First-principles data

the Cs$_{12}$Ag$_5$BiCuV$_5$Te$_{20}$Se$_4$ (012) surface in No. 22 was studied in r2SCAN+rVV10, where its surface energy equals 0.23 J/m². Within hybrid DFT (HSE06), KSb$_3$O$_8$ in No. 164 is found to have a computed band gap of 3.54 eV. BaSnN2 in Cmce was studied in r2SCAN+rVV10, where its computed band gap equals 1.24 eV. B incorporated on the C sublattice (B$_{C}$) in 2H-SiC was studied in r2SCAN+rVV10, against HSE06's band edges, where its defect's acceptor level, above the valence-band top equals 0.82 eV, its defect's deepest level, from the nearer band edge equals 0.82 eV, its peak energy of the acceptor's emission equals 2.10 eV and its defect's classical barrier to capture equals 4.68 eV. Within DFT (r2SCAN), a neutral O vacancy in Cu2W4O11Te2 in Immm is found to have a change of the net moment by a vacancy of 0.00 μB. the ZnSn$_3$O$_7$ ($\bar{2}$41) surface in No. 2 was studied in DFT (r2SCAN), where its surface energy equals 1.28 J/m². Within r2SCAN+rVV10, MnSn$_3$O$_8$ in No. 13 is found to have a volume of 11.0 Å³ per atom. Zr$_3$HgPbB$_4$Bi in No. 156 was studied in DFT (r2SCAN), where its density equals 8.97 g/cm³, its energy above competing phases equals 77 meV/atom, its cohesive energy equals 5.40 eV/atom and its states at Fermi level equals 0.38 per eV per atom. TiNbWBi in No. 129 was studied in DFT (r2SCAN), where its energy of formation equals -0.09 eV per atom. the LiSiB$_6$ (010) surface in No. 74 (alternate slab termination) was studied in DFT (r2SCAN) (remark: may be polar), where its surface energy equals 1.98 J/m². Within r2SCAN+rVV10, Ni$_{26}$Bi$_{15}$S$_{16}$ in No. 6 is found to have an energy of formation of -0.30 eV per atom. A neutral Te vacancy defect (Vac$_{Te}$) in Ca$_7$Cd$_4$Sb$_4$Te$_5$ in No. 166 (Te-rich conditions) was studied in r2SCAN+rVV10, where its defect formation energy equals 4.62 eV. Within DFT (r2SCAN), Ti$_2$GaN in No. 194 is found to have a net moment of 0.00 μB per atom. Within r2SCAN+rVV10, K$_2$Sc$_6$Te$_9$ in No. 162 is found to have a net moment of 0.00 μB per atom. CuCd$_2$AlTe$_4$ in No. 121 was studied in hybrid DFT (HSE06), where its computed least direct gap equals 1.79 eV and its computed band gap with spin-orbit coupling equals 1.53 eV. LiAl2V3O8 in R-3m was studied in DFT (r2SCAN), where its energy of formation equals -2.85 eV per atom. Cs3Ag14Cd10 in P-3 was studied in r2SCAN+rVV10, where its energy of formation equals -0.03 eV per atom. Y$_2$CdSe$_4$ in No. 74 was studied in r2SCAN+rVV10, where its energy of formation equals -1.70 eV per atom. Li$_5$TiN$_3$ in No. 44 was studied in r2SCANh, where its computed least direct gap equals 4.42 eV, its density equals 2.46 g/cm³ and its energy above competing phases equals 6 meV/atom. Experimentally, Li5TiN3 (cubic, Ia-3) has a density of 2.3 g/cm³. LaScS$_3$ in No. 62 was studied in hybrid DFT (HSE06), where its energy of formation equals -2.33 eV per atom. Within DFT (r2SCAN), Cd$_8$Be$_3$O$_{11}$ in No. 9 is found to have a bulk modulus of 119 GPa. TiCuBi in No. 129 was studied in DFT (r2SCAN) (remark: the magnetic order is undecided), where its largest atomic moment equals 0.26 μB, its magnetisation equals 0.00 T, its size of the spin polarisation at Fermi level equals 0.00 % and its lead of parallel spins over the best other order equals -1 meV per magnetic atom. GdIn$_{11}$Ge$_6$Te$_{36}$ in No. 1 was studied in r2SCAN+rVV10 (remark: the magnetic order is undecided), where its net moment equals 0.13 μB per atom. Bi2Mg16Cd7Te23 in P1 was studied in HSEsol, where its volume equals 33.9 Å³ per atom. Within DFT (r2SCAN), the Ca$_4$Pt$_7$Ga$_6$ (111) surface in No. 229 is found to have a surface energy of 1.12 J/m². Within BEEF-vdW, Gd$_2$O$_3$ in No. 11 is found to have a net moment of 0.00 μB per atom. Pd$_4$AgHg$_3$ in No. 123 was studied in DFT (r2SCAN), where its bulk modulus equals 132 GPa. Ba$_2$AuAs in No. 225 was studied in DFT (r2SCAN), where its energy of formation equals -1.14 eV per atom. the wurtzite ZnO (10$\bar{1}$0) surface in No. 186 was studied in DFT (r2SCAN), where its semilocal electron affinity equals 4.93 eV and its semilocal ionisation energy equals 6.17 eV. When it is measured, the electron affinity is 4.6 eV ((10-10) face) and the ionisation energy is 7.82 eV ((10-10) face). Within r2SCAN, with faces that a learned potential relaxed and DFT didn't, bixbyite Al2O3 in Ia-3 (face: (1 1 0)) is found to have a formation energy of a 5 nm particle, from slabs that a learned potential relaxed and DFT didn't of -3.162 eV per atom. Cr$_3$Mo$_2$O$_{12}$ in No. 60 was studied in DFT (r2SCAN), where its bulk modulus equals 40 GPa. Mn$_2$Fe$_2$BAs$_2$ in No. 87 was studied in DFT (r2SCAN), where its density equals 7.19 g/cm³, its energy above competing phases equals 138 meV/atom and its states at Fermi level equals 0.35 per eV per atom.